* Zn2SeTe [P-4m2], -1.2% biaxial strain in the (001) plane: PBEsol on HSE06 bands+SOC electron mobility at 300 K (mean over directions) 866.8 cm²/(V s), electron mobility at 300 K (in the strained plane, on average) 845.6 cm²/(V s), electron mobility at 300 K (normal to the strained plane) 909.0 cm²/(V s), hole mobility at 300 K (mean over directions) 204.4 cm²/(V s), hole mobility at 300 K (in the strained plane, on average) 240.3 cm²/(V s), hole mobility at 300 K (normal to the strained plane) 132.5 cm²/(V s)
* zinc monoselenide, -0.8% uniaxial deformation along [001]: PBEsol on HSE06 bands+SOC electron mobility at 300 K (mean over directions) 796.9 cm²/(V s), electron mobility at 300 K (along the stress) 793.2 cm²/(V s), electron mobility at 300 K (across the stress, on average) 798.8 cm²/(V s), hole mobility at 300 K (mean over directions) 79.40 cm²/(V s), hole mobility at 300 K (along the stress) 86.54 cm²/(V s), hole mobility at 300 K (across the stress, on average) 75.82 cm²/(V s); vs lab value: ZnSe (F-43m): electron mobility = 530 cm²/(V s) (300 K, undoped), hole mobility = 28 cm²/(V s) (300 K, undoped)
* cristobalite-type boron orthophosphate, at 8 GPa: PBEsol on HSE06 bands+SOC electron mobility at 300 K (mean over directions) 216.2 cm²/(V s), electron mobility at 300 K (in the basal plane) 216.5 cm²/(V s)
* zinc-blende GaAs [F-43m], -1.2% uniaxial strain along [110]: PBEsol on HSE06 bands+SOC electron mobility at 300 K (mean over directions) 8992 cm²/(V s), electron mobility at 300 K (along the stress) 9006 cm²/(V s), electron mobility at 300 K (across the stress, on average) 8985 cm²/(V s), hole mobility at 300 K (mean over directions) 641.6 cm²/(V s), hole mobility at 300 K (along the stress) 1215 cm²/(V s), hole mobility at 300 K (across the stress, on average) 354.8 cm²/(V s); vs lab value: unstrained GaAs (F-43m): hole mobility = 400 cm²/(V s) (bulk); unstrained GaAs (zinc blende, F-43m): electron mobility = 0.85 m²/(V s) (298 K)
* wurtzite ZnO [P63mc]: PBEsol on HSE06 bands+SOC electron mobility at 300 K (mean over directions) 300.9 cm²/(V s), electron mobility at 300 K (in the basal plane) 324.2 cm²/(V s), electron mobility at 300 K (along c) 254.5 cm²/(V s), electron mobility at 300 K (along the stress) 254.5 cm²/(V s), electron mobility at 300 K (across the stress, on average) 324.2 cm²/(V s); vs lab value: electron mobility = 205 cm²/(V s) (298 K, Hall mobility), electron mobility = 150 cm²/(V s) (in the basal plane), electron mobility = 167 cm²/(V s) (hexagonal, single crystal, 9.3e+16 carriers per cm³, along c, Hall mobility, hydrothermal, n-type)
* ScAlN2 [P3m1], -1.5% biaxial strain in the (0001) plane: PBEsol on HSE06 bands+SOC electron mobility at 300 K (mean over directions) 45.54 cm²/(V s), electron mobility at 300 K (in the strained plane, on average) 67.76 cm²/(V s), electron mobility at 300 K (normal to the strained plane) 1.090 cm²/(V s)
* indium monophosphide, (110)-plane biaxial strain: +2%: PBEsol on HSE06 bands+SOC electron mobility at 300 K (mean over directions) 4033 cm²/(V s), electron mobility at 300 K (in the strained plane, on average) 4069 cm²/(V s), electron mobility at 300 K (normal to the strained plane) 3960 cm²/(V s), hole mobility at 300 K (mean over directions) 320.8 cm²/(V s), hole mobility at 300 K (in the strained plane, on average) 129.6 cm²/(V s), hole mobility at 300 K (normal to the strained plane) 703.0 cm²/(V s); vs lab value: unstrained InP (F-43m): electron mobility = 5400 cm²/(V s) (300 K, handbook's upper value for pure samples), hole mobility = 150 cm²/(V s) (low-field)
* gallium mononitride, (0001)-plane biaxial strain: -0.75%: PBEsol on HSE06 bands+SOC electron mobility at 300 K (mean over directions) 1595 cm²/(V s), electron mobility at 300 K (in the strained plane, on average) 1629 cm²/(V s), electron mobility at 300 K (normal to the strained plane) 1529 cm²/(V s), hole mobility at 300 K (mean over directions) 68.32 cm²/(V s), hole mobility at 300 K (in the strained plane, on average) 78.89 cm²/(V s), hole mobility at 300 K (normal to the strained plane) 47.16 cm²/(V s); vs lab value: unstrained GaN (wurtzite, P63mc): electron mobility = 1250 cm²/(V s), hole mobility = 30 cm²/(V s) (300 K)
* Cd2STe [P-4m2]: PBEsol on HSE06 bands+SOC electron mobility at 300 K (mean over directions) 676.9 cm²/(V s), electron mobility at 300 K (in the basal plane) 676.3 cm²/(V s), electron mobility at 300 K (along c) 678.3 cm²/(V s), electron mobility at 300 K (in the strained plane, on average) 676.3 cm²/(V s), electron mobility at 300 K (normal to the strained plane) 678.3 cm²/(V s), hole mobility at 300 K (mean over directions) 114.0 cm²/(V s)
* InAlP2 [P-4m2], +0.8% biaxial strain in the (100) plane: PBEsol on HSE06 bands+SOC electron mobility at 300 K (mean over directions) 292.1 cm²/(V s), electron mobility at 300 K (in the strained plane, on average) 318.6 cm²/(V s), electron mobility at 300 K (normal to the strained plane) 239.2 cm²/(V s), hole mobility at 300 K (mean over directions) 229.3 cm²/(V s), hole mobility at 300 K (in the strained plane, on average) 112.9 cm²/(V s), hole mobility at 300 K (normal to the strained plane) 462.1 cm²/(V s); vs lab value: Al0.5In0.5P (alloy, F-43m): electron mobility = 400 cm²/(V s) (1e+17 carriers per cm³, 300 K, n-type, Se-doped)
* antifluorite dilithium selenide, -1.6% uniaxial deformation along [001]: PBEsol on HSE06 bands+SOC electron mobility at 300 K (mean over directions) 129.6 cm²/(V s), electron mobility at 300 K (along the stress) 96.60 cm²/(V s), electron mobility at 300 K (across the stress, on average) 146.1 cm²/(V s), hole mobility at 300 K (mean over directions) 30.13 cm²/(V s), hole mobility at 300 K (along the stress) 32.73 cm²/(V s), hole mobility at 300 K (across the stress, on average) 28.83 cm²/(V s)
* 2H-SnS2 [P-3m1]: PBEsol on HSE06 bands+SOC electron mobility at 300 K (mean over directions) 75.10 cm²/(V s), electron mobility at 300 K (in the basal plane) 79.97 cm²/(V s), electron mobility at 300 K (along c) 65.36 cm²/(V s), electron mobility at 300 K (in the strained plane, on average) 79.97 cm²/(V s), electron mobility at 300 K (normal to the strained plane) 65.36 cm²/(V s), hole mobility at 300 K (mean over directions) 15.82 cm²/(V s); vs lab value: electron mobility = 51.5 cm²/(V s) (295 K, Hall mobility, highest value in a review's table), electron mobility = 50 cm²/(V s) (single crystal)
* cubic sodium monosulfide, at 3 GPa: PBEsol on HSE06 bands+SOC electron mobility at 300 K (mean over directions) 108.9 cm²/(V s)
* Al2PSb [P-4m2], -0.75% uniaxial deformation along [001]: PBEsol on HSE06 bands+SOC (remark: doubtful) electron mobility at 300 K (mean over directions) 752.8 cm²/(V s), electron mobility at 300 K (along the stress) 754.4 cm²/(V s), electron mobility at 300 K (across the stress, on average) 752.0 cm²/(V s), hole mobility at 300 K (mean over directions) 612.0 cm²/(V s), hole mobility at 300 K (along the stress) 411.2 cm²/(V s)
* ScInN2 [R-3m]: PBEsol on HSE06 bands+SOC (remark: doubtful) electron mobility at 300 K (mean over directions) 109.4 cm²/(V s), electron mobility at 300 K (in the basal plane) 106.2 cm²/(V s), electron mobility at 300 K (along c) 115.9 cm²/(V s), hole mobility at 300 K (mean over directions) 149.1 cm²/(V s), hole mobility at 300 K (in the basal plane) 184.2 cm²/(V s), hole mobility at 300 K (along c) 78.78 cm²/(V s)
* zinc-blende CdSe [F-43m]: PBEsol on HSE06 bands+SOC electron mobility at 300 K (mean over directions) 748.5 cm²/(V s), hole mobility at 300 K (mean over directions) 50.08 cm²/(V s); vs lab value: electron mobility = 500 cm²/(V s) (β, single crystal, 300 K, largest measured, nearly pure), hole mobility = 10 cm²/(V s) (zincblende, intrinsic)
* RbYS2 [R-3m], (0001)-plane biaxial strain: -0.8%: PBEsol on HSE06 bands+SOC electron mobility at 300 K (mean over directions) 36.87 cm²/(V s), electron mobility at 300 K (in the strained plane, on average) 40.57 cm²/(V s), electron mobility at 300 K (normal to the strained plane) 29.47 cm²/(V s)
* GeSiC2 [R3m], -3.6% biaxial strain in the (11-20) plane: PBEsol on HSE06 bands+SOC electron mobility at 300 K (mean over directions) 671.6 cm²/(V s), electron mobility at 300 K (normal to the strained plane) 691.2 cm²/(V s)
* alpha-aluminum trihydride, at 10 GPa: PBEsol on HSE06 bands+SOC electron mobility at 300 K (mean over directions) 436.5 cm²/(V s), electron mobility at 300 K (in the basal plane) 235.3 cm²/(V s), electron mobility at 300 K (along c) 839.0 cm²/(V s), hole mobility at 300 K (mean over directions) 132.4 cm²/(V s), hole mobility at 300 K (in the basal plane) 135.1 cm²/(V s), hole mobility at 300 K (along c) 127.2 cm²/(V s)
* MgZnO2 [P4/mmm], (001)-plane biaxial strain: +1.2%: PBEsol on HSE06 bands+SOC (remark: doubtful) electron mobility at 300 K (mean over directions) 284.4 cm²/(V s), electron mobility at 300 K (in the strained plane, on average) 281.9 cm²/(V s), electron mobility at 300 K (normal to the strained plane) 289.3 cm²/(V s)
* MgZnSSe [Pmm2]: PBEsol on HSE06 bands+SOC electron mobility at 300 K (mean over directions) 345.4 cm²/(V s), electron mobility at 300 K (in the strained plane, on average) 357.4 cm²/(V s), electron mobility at 300 K (normal to the strained plane) 321.4 cm²/(V s), hole mobility at 300 K (mean over directions) 34.35 cm²/(V s), hole mobility at 300 K (in the strained plane, on average) 43.35 cm²/(V s), hole mobility at 300 K (normal to the strained plane) 16.36 cm²/(V s)
* B2AsSb [R3m]: PBEsol on HSE06 bands+SOC electron mobility at 300 K (mean over directions) 681.6 cm²/(V s), electron mobility at 300 K (in the basal plane) 685.2 cm²/(V s), electron mobility at 300 K (along c) 674.3 cm²/(V s), electron mobility at 300 K (along the stress) 674.3 cm²/(V s), electron mobility at 300 K (across the stress, on average) 685.2 cm²/(V s), hole mobility at 300 K (mean over directions) 3130 cm²/(V s)
* NaCl-type barium monotelluride, at 2 GPa: PBEsol on HSE06 bands+SOC electron mobility at 300 K (mean over directions) 69.85 cm²/(V s), hole mobility at 300 K (mean over directions) 50.97 cm²/(V s)
* zinc-blende CdTe [F-43m]: PBEsol on HSE06 bands+SOC electron mobility at 300 K (mean over directions) 1282 cm²/(V s), hole mobility at 300 K (mean over directions) 102.0 cm²/(V s); vs lab value: electron mobility = 1050 cm²/(V s) (300 K, low field), hole mobility = 100 cm²/(V s) (295 K)
* CdZnS2 [P-4m2], (001)-plane biaxial strain: +1.2%: PBEsol on HSE06 bands+SOC electron mobility at 300 K (mean over directions) 396.2 cm²/(V s), electron mobility at 300 K (in the strained plane, on average) 399.8 cm²/(V s), electron mobility at 300 K (normal to the strained plane) 389.1 cm²/(V s), hole mobility at 300 K (mean over directions) 36.89 cm²/(V s), hole mobility at 300 K (in the strained plane, on average) 38.01 cm²/(V s), hole mobility at 300 K (normal to the strained plane) 34.64 cm²/(V s)
* Ga2AlN3 [P3m1], (0001)-plane biaxial strain: +3%: PBEsol on HSE06 bands+SOC electron mobility at 300 K (mean over directions) 1492 cm²/(V s), electron mobility at 300 K (in the strained plane, on average) 1604 cm²/(V s), electron mobility at 300 K (normal to the strained plane) 1266 cm²/(V s), hole mobility at 300 K (mean over directions) 105.2 cm²/(V s), hole mobility at 300 K (in the strained plane, on average) 38.85 cm²/(V s), hole mobility at 300 K (normal to the strained plane) 237.8 cm²/(V s)
* c-boron nitride: PBEsol on HSE06 bands+SOC electron mobility at 300 K (mean over directions) 1145 cm²/(V s), electron mobility at 300 K (in the strained plane, on average) 1145 cm²/(V s), electron mobility at 300 K (normal to the strained plane) 1145 cm²/(V s), hole mobility at 300 K (mean over directions) 344.7 cm²/(V s), hole mobility at 300 K (in the strained plane, on average) 344.7 cm²/(V s), hole mobility at 300 K (normal to the strained plane) 344.7 cm²/(V s); vs lab value: electron mobility = 200 cm²/(V s) (cubic, 300 K), hole mobility = 500 cm²/(V s) (cubic, 5e+18 carriers per cm³, Hall mobility, p-type)
* wurtzite zinc monosulfide: PBEsol on HSE06 bands+SOC electron mobility at 300 K (mean over directions) 457.8 cm²/(V s), electron mobility at 300 K (in the basal plane) 449.7 cm²/(V s), electron mobility at 300 K (along c) 474.1 cm²/(V s), electron mobility at 300 K (in the strained plane, on average) 461.9 cm²/(V s), electron mobility at 300 K (normal to the strained plane) 449.7 cm²/(V s), hole mobility at 300 K (mean over directions) 40.73 cm²/(V s); vs lab value: ZnS (phase not stated): electron mobility = 140 cm²/(V s) (293 K); ZnS (wurtzite, P63mc): electron mobility = 165 cm²/(V s) (along c, drift mobility); ZnS (α, wurtzite, P63mc): electron mobility = 165 cm²/(V s) (in the basal plane); ZnS (β, zincblende, F-43m): hole mobility = 10 cm²/(V s)
* β-carborundum, at 5 GPa: PBEsol on HSE06 bands+SOC electron mobility at 300 K (mean over directions) 2182 cm²/(V s), hole mobility at 300 K (mean over directions) 162.5 cm²/(V s); vs lab value: SiC (3C, F-43m) at ambient pressure: hole mobility = 0.004 m²/(V s) (300 K); SiC (cubic (β), F-43m) at ambient pressure: electron mobility = 980 cm²/(V s) (single crystal, 300 K, high purity)
* InBN2 [P-4m2], (001)-plane biaxial strain: -0.5%: PBEsol on HSE06 bands+SOC electron mobility at 300 K (mean over directions) 698.2 cm²/(V s), electron mobility at 300 K (in the strained plane, on average) 696.1 cm²/(V s), electron mobility at 300 K (normal to the strained plane) 702.5 cm²/(V s), hole mobility at 300 K (mean over directions) 86.30 cm²/(V s), hole mobility at 300 K (in the strained plane, on average) 87.26 cm²/(V s), hole mobility at 300 K (normal to the strained plane) 84.38 cm²/(V s)
* cubic boron monoarsenide [F-43m]: PBEsol on HSE06 bands+SOC electron mobility at 300 K (mean over directions) 1334 cm²/(V s), electron mobility at 300 K (in the strained plane, on average) 1334 cm²/(V s), electron mobility at 300 K (normal to the strained plane) 1334 cm²/(V s), hole mobility at 300 K (mean over directions) 2143 cm²/(V s), hole mobility at 300 K (in the strained plane, on average) 2143 cm²/(V s), hole mobility at 300 K (normal to the strained plane) 2143 cm²/(V s)
* GaAlP2 [P3m1], (0001)-plane biaxial strain: +2%: PBEsol on HSE06 bands+SOC electron mobility at 300 K (mean over directions) 1277 cm²/(V s), electron mobility at 300 K (in the strained plane, on average) 1662 cm²/(V s), electron mobility at 300 K (normal to the strained plane) 506.3 cm²/(V s), hole mobility at 300 K (mean over directions) 143.0 cm²/(V s), hole mobility at 300 K (in the strained plane, on average) 115.4 cm²/(V s), hole mobility at 300 K (normal to the strained plane) 198.2 cm²/(V s)